MoP2 (molybdenum diphosphide) (space group Cmc2_1, No. 36), biaxially strained by +0.8% in the (001) plane
functional: DFT-r2SCAN
density of states within about 0.2 eV of the Fermi energy: 0.166 states/eV per atom
ΔE vs. the undeformed cell: 2.267 meV atom⁻¹
average in-plane stress (tensile positive): 2.986 GPa

FeO (space group P63/mmc)
functional: DFT (LDA)
density of states within about 0.2 eV of the Fermi energy: 0.624 states/eV per atom
average Fermi velocity: 2.045 10⁵ m/s
spin polarisation in the vicinity of the Fermi level: -68.60 %
largest on-site spin moment: 3.353 μB
measured: FeO (Fm-3m): ordered moment = 4.03 μB (for Fe, for the composition Fe₀.₉₉O, at 8 K, by neutron diffraction, on a powder)